Computed values

Task: estimate the GGA-PBE result for Co2 Mg1 O3 (space group P3m1, trigonal).
Answer: enthalpy of formation -1.32 eV atom⁻¹

Q: What does LDA give for Pt1 Se8 Sn1 Ta2 (space group P3m1, trigonal)?
A: The electronic DOS in a window of about ±0.4 eV centered on the Fermi energy is 0.350 states/eV per atom.

Q: What does PBE+D3(BJ) give for Mo1 S4 Se4 W3 (space group P3m1, trigonal) ((0001)-plane biaxial strain: -3%, cell clamped out of plane)?
A: The mean nearest-neighbour distance is 2.441 Å, the minimum first-shell coordination distance d_min of S is 2.383 Å and the longest S–X distance (X = first-shell neighbor) is 2.400 Å.

Q: What does LDA give for Cl6 Ir1 Ni1 (space group C2, monoclinic)?
A: The mean atomic volume is 19.9 A^3/atom.

Q: What does GGA-PBE give for Al1 As2 Ga1 (space group P3m1, trigonal) (remark: without LO-TO splitting)?
A: The highest optical phonon frequency at Γ is 344 cm⁻¹.

Task: estimate the HSE06@PBE result for Cd1 Mg4 O6 Zn1 (space group P2/m, monoclinic) (at a pressure of 16 GPa).
Answer: theoretical minimum vertical band gap 4.790 eV

Q: What does GGA-PBEsol give for Co1 Ir1 Mo1 Ni1 (space group Pmmm, orthorhombic) (+3% shear deformation between [100] and [001])?
A: The theoretical energy gap is 0.00 eV.

Task: estimate the GGA-PBE result for Ga3 In1 N4 (space group Amm2, orthorhombic).
Answer: conduction-band effective mass 0.10 m_e

Task: estimate the SevenNet-0+D3(BJ) (machine-learned potential) result for pilsenite (Bi4Te3).
Answer: mean atomic volume 33.9 A^3/atom
Measurements on it find a volume of 34.22 Å³/atom (diffraction).

Task: estimate the PET-OMAD-S+D3(BJ) (machine-learned potential) result for S1 Se7 W4 (space group P3m1, trigonal) (+1% (0001) biaxial strain).
Answer: strain energy per atom 3.036 meV/atom and average in-plane stress (tensile positive) 2.582 GPa

Task: estimate the mBJ result for KLaTi2O6 (space group Amm2).
Answer: conduction-band effective mass 1.31 m_e

Q: What does GGA-PBE give for Pb2 S1 Se1 (space group R-3m, rhombohedral) (+1% (0001) biaxial strain)?
A: The mean atomic volume is 29.3 A^3/atom.

Q: What does PET-OMat-S (machine-learned potential) give for Hg1 S2 Sb1 (space group R-3m, rhombohedral)?
A: The C11 is 75.63 GPa, the C12 is 42.74 GPa, the C13 is 38.51 GPa, the C33 is 64.79 GPa and the C44 is -2.47 GPa.

Q: What does TASK give for hexagonal zinc telluride (space group P6_3mc, hexagonal)?
A: The theoretical energy gap is 2.48 eV.
Measurements on ZnTe (P63mc) find a band gap of 2.3 eV (nanostructure, micro-photoluminescence of single nanowires at room temperature).

Q: What does GGA-PBEsol give for Ge1 Ni4 Si1 (space group C2/m, monoclinic) (in the Pt4GeSi lattice)?
A: The mean nearest-neighbour distance is 2.440 Å and the avg. NN distance at the Ni site (10 neighbors) is 2.723 Å.

Q: What does PBEsol+D3(BJ) give for Au1 Li2 Sn1 (space group F-43m, cubic) (at a pressure of 3 GPa)?
A: The theoretical energy gap is 0.00 eV.

Q: What does RPBE give for S8 Sn3 Zr1 (space group R-3m, rhombohedral) (uniaxial strain ε = -1% along [0001])?
A: The conduction-band effective mass is 0.18 m_e.

Q: What does GGA-PBE give for CuAu-ordered Ga2PAs (space group P-4m2) (+1% biaxial strain in the (001) plane, other dimensions held)?
A: The theoretical energy gap is 0.66 eV.
In experiments on unstrained Ga2PAs (alloy, F-43m), the band gap is 2.0 eV (300 K).

Task: estimate the GGA-PBEsol result for Cu3Ga (space group Pmmm).
Answer: electronic DOS in a window of about ±0.2 eV centered on the Fermi energy 0.300 states/eV per atom and Fermi-surface average of vF 9.930 10⁵ m/s

Q: What does GGA-PBE give for C2 Hf4 N3 Zr1 (space group Imm2, orthorhombic) (-0.5% (001) biaxial strain)?
A: The mean atomic volume is 12.1 A^3/atom.

Task: estimate the PET-OMat-S (machine-learned potential) result for Cr3Te4 (space group C2/m) (-2% biaxial strain in the (010) plane).
Answer: strain energy per atom 5.045 meV/atom and average in-plane stress (tensile positive) -1.637 GPa

Task: estimate the PET-OMAD-S (machine-learned potential) result for Cl1 Ge1 P2 Ta1 (space group Ima2, orthorhombic).
Answer: softest optical mode frequency at q = 0 (negative if unstable) -150.3 cm⁻¹

Task: estimate the GGA-PBE result for Ga1 Mg1 Os2 Zn4 (space group R-3m, rhombohedral).
Answer: a-axis lattice constant 4.357 Å, c 21.45 Å, density 10.40 g/cm3 and mean nearest-neighbour distance 2.651 Å

Q: What does r²SCAN give for AuCu3-type YIn3?
A: The Poisson's ratio from the Hill-averaged bulk and shear moduli is 0.298, the polycrystalline longitudinal sound velocity is 3.660 km s⁻¹, the vt (polycrystal) is 1.962 km s⁻¹ and the θD^el is 224.2 K.